DFT results

Within PET-OMat-S (machine-learned potential), Cu4NiAg (space group Amm2) is found to have an atomic volume of 12.6 Å³ per atom.
L12 TiIr3 (space group Pm-3m) was studied in HSE, where its atomic volume equals 14.1 Å³ per atom. Experimentally, it has a volume of 14.21 Å³/atom (diffraction).